Within r²SCAN, trigonal CSiSn2 (P3m1) (+2.4% uniaxial strain along [0001]) is found to have an average DOS within approximately ±0.2 eV of the Fermi level of 0.163 states/eV per atom and an average electron speed at the Fermi level of 3.785 10⁵ m/s. Within r²SCAN, Ba4CoRe2O12 (R-3m) is found to have a largest atomic spin magnetic moment of 2.730 μB. monoclinic PdPtSe2Te2 (Pm) (+2.4% uniaxial strain along [010]) was studied in PBEsol, where its average DOS within approximately ±0.2 eV of the Fermi level equals 0.415 states/eV per atom, its elastic strain energy equals 4.127 meV atom⁻¹ and its stress along the uniaxial loading direction (positive for tension) equals 2.565 GPa. Within PBEsol, PrBi2O4I (P4/mmm) (+1% uniaxial strain along [100]) is found to have a c-axis length of 9.417 Å, a mass density of 8.382 g cm⁻³, an average distance from each atom to its closest neighbor of 2.444 Å, a minimum first-shell coordination distance d_min of Bi of 2.252 Å, a longest Bi–neighbour distance in the first coordination sphere of 2.267 Å and a strain averaged over the two transverse directions of -0.359 %. Experiment gives unstrained PrBi2O4I (P4/mmm) a = 3.969, c = 9.619 Å (diffraction). L12 Co3Ta (Pm-3m) was studied in PBEsol, where its a-axis lattice constant equals 3.597 Å, its mass density equals 12.77 g cm⁻³, its average distance from each atom to its closest neighbor equals 2.543 Å, its minimum first-shell coordination distance d_min of Ta equals 2.543 Å and its longest Ta–neighbour distance in the first coordination sphere equals 2.543 Å. As measured, it has a = 3.67 Å (diffraction) and a density of 12.25 g/cm³ (α, Cu3Au type, X-ray density, metastable phase, X-ray diffraction). Within MACE-MPA-0 (machine-learned potential), trigonal GdLaO2Se (P3m1) is found to have a bulk modulus K of 100 GPa. cubic AlOs2Ta (Fm-3m) was studied in LDA, where its volume equals 14.5 A^3/atom. Within LDA, orthorhombic HfO4Sn (P2_12_12) (remark: doubtful: it relaxed to a cell whose proportions differ from the given one's by over 8%) is found to have a volume of 11.2 A^3/atom. rhombohedral MgSe2Zn (R3m) (+1.5% uniaxial strain along [0001]) was studied in PBEsol, where its a-axis lattice constant equals 4.067 Å, its c-axis length equals 20.44 Å, its mass density equals 4.213 g cm⁻³, its average distance from each atom to its closest neighbor equals 2.481 Å, its minimum first-shell coordination distance d_min of Mg equals 2.535 Å and its longest Mg–neighbour distance in the first coordination sphere equals 2.597 Å. Cd4TeS3 (P-43m) (+2.4% uniaxial strain along [111], other dimensions held) was studied in Stillinger-Weber (force field), where its minimum optical phonon frequency ω_min at the Γ point (imaginary modes negative) equals 101.3 cm^-1. orthorhombic LaNbO6Pb2 (Amm2) (-1.5% biaxial strain in the (001) plane) was studied in MACE-MPA-0+D3(BJ) (machine-learned potential), where its elastic strain energy equals 3.255 meV atom⁻¹ and its average in-plane stress (σ_xx + σ_yy)/2 (tensile > 0) equals -1.968 GPa. Within PBE, monoclinic CrO2Pd (C2/m) (-2.25% biaxial strain in the (010) plane) is found to have an a-axis lattice constant of 4.891 Å, a unit-cell edge length b of 3.037 Å, a c-axis length of 6.178 Å, a mass density of 7.128 g cm⁻³, an average distance from each atom to its closest neighbor of 1.962 Å and a minimum first-shell coordination distance d_min of Pd of 1.987 Å. orthorhombic CrO4Pb (Cmmm) (-0.5% biaxial strain in the (001) plane) was studied in LDA, where its computed energy gap equals 0.00 eV. As measured, unstrained CrO4Pb (P21/c) has a band gap of 2.3 eV. orthorhombic O6PbSrTiZr (Pmm2) (-3% uniaxial strain along [001]) was studied in PET-MAD-S 1.6 (machine-learned potential), where its elastic strain energy equals 4.648 meV atom⁻¹ and its stress along the uniaxial loading direction (positive for tension) equals -4.152 GPa. Within HSE06, rhombohedral Ga2InO6Sc (R3) (+2.4% biaxial strain in the (0001) plane) is found to have a computed direct gap E_g,dir of 3.891 eV. orthorhombic KLaO6Ti2 (Amm2) was studied in PBEsol+U, where its computed direct gap E_g,dir equals 2.415 eV. C40 vanadium disilicide (P6_422) (-4.5% uniaxial strain along [11-20], other dimensions held) was studied in PBE, where its average distance from each atom to its closest neighbor equals 2.472 Å, its minimum first-shell coordination distance d_min of V equals 2.486 Å and its longest V–neighbour distance in the first coordination sphere equals 2.674 Å. Within PBE, RuNiAl3 (I4mm) (+2% biaxial strain in the (110) plane) is found to have a relative change in the (110) interplanar spacing of -1.270 %. cubic GaMo4Se8 (-0.8% biaxial strain in the (001) plane) was studied in PBEsol (remark: doubtful: the smearing may have much effect on the result), where its spin polarization P close to the Fermi level equals -19.65 % and its largest atomic spin magnetic moment equals 0.162 μB. Within PBEsol, rhombohedral copper chromium disulfide (CuCrS2) (R3m) (-2% biaxial strain in the (0001) plane) is found to have a magnetic moment of 0.75 Bohr magnetons per atom. cubic rubidium hexafluoromanganate(IV) was studied in PBEsol, where its volume equals 16.8 A^3/atom. As measured, it has a volume of 16.64 Å³/atom (diffraction). monoclinic AlAs3In2 (Pm) was studied in MS2, where its direction-averaged hole mass m_h (harmonic mean) equals 0.121 m0. monoclinic HfSi4Ti3 (Pm) (-1.5% biaxial strain in the (001) plane) was studied in r²SCAN, where its a-axis lattice constant equals 4.984 Å, its unit-cell edge length b equals 3.612 Å, its c-axis length equals 6.701 Å, its mass density equals 5.981 g cm⁻³, its average distance from each atom to its closest neighbor equals 2.478 Å and its minimum first-shell coordination distance d_min of Ti equals 2.546 Å. rhombohedral Sb5Sn (R32) was studied in LDA, where its ΔE_f equals 0.21 eV per atom. Within LDA, monoclinic Cs4P2S5 (Cm) is found to have an electron band mass of 0.97 m0. Within PBEsol, tetragonal MoO12W3 (P4mm) is found to have a ΔE_f of -2.15 eV per atom. Within PBE+SOC, fcc cadmium metal is found to have an average DOS within approximately ±0.2 eV of the Fermi level of 0.366 states/eV per atom, a Hill shear modulus of 5.70 GPa, a Hill-averaged Young's modulus of 16.45 GPa, an elastic stiffness c11 of 70.93 GPa, an elastic stiffness c12 of 38.41 GPa and an elastic stiffness c44 of 2.30 GPa. When Cd (P63/mmc) is measured, the Young's modulus is 49.98 GPa (polycrystal). When Cd (hcp (Mg type), P63/mmc) is measured, the shear modulus is 24.5 GPa. Within PBEsol, LaSb2 (Cmce) (+1.2% biaxial strain in the (001) plane) is found to have an a-axis lattice constant of 6.399 Å, a unit-cell edge length b of 6.280 Å, a c-axis length of 17.75 Å, a mass density of 7.121 g cm⁻³, an average distance from each atom to its closest neighbor of 3.072 Å and a minimum first-shell coordination distance d_min of Sb of 2.867 Å. Experimentally, LaSb2 (Cmce) has a = 6.316, b = 6.197, c = 18.495 Å (powder X-ray diffraction, on the paper's own axes). tetragonal Se4VZr (P4/mmm) was studied in PW91 (remark: doubtful), where its average DOS within approximately ±0.2 eV of the Fermi level equals 0.458 states/eV per atom and its spin polarization P close to the Fermi level equals 51.46 %. Within LDA, rhombohedral Ga4InN5 (R3m) (-3% biaxial strain in the (0001) plane) is found to have an electron band mass of 0.14 m0. rhombohedral Hf3N8Si3 (R3) was studied in HSE06@PBE, where its computed energy gap equals 4.09 eV. Within r²SCAN, monoclinic Mg3NiO12Si4 (C2) is found to have a magnetic moment of 0.10 Bohr magnetons per atom.